Simulation summary

crystal	space group	system	method	remark	highest zone-center phonon frequency [cm⁻¹]	lab value
L12 YAl3	-	-	r²SCAN	without LO-TO splitting	304	-
YInO3	Pnma	+3% biaxial strain in the (001) plane	PBEsol	without LO-TO splitting	588	unstrained YInO3 (P63cm): highest zone-centre phonon = 611 cm⁻¹ (powder, 295 K, Raman)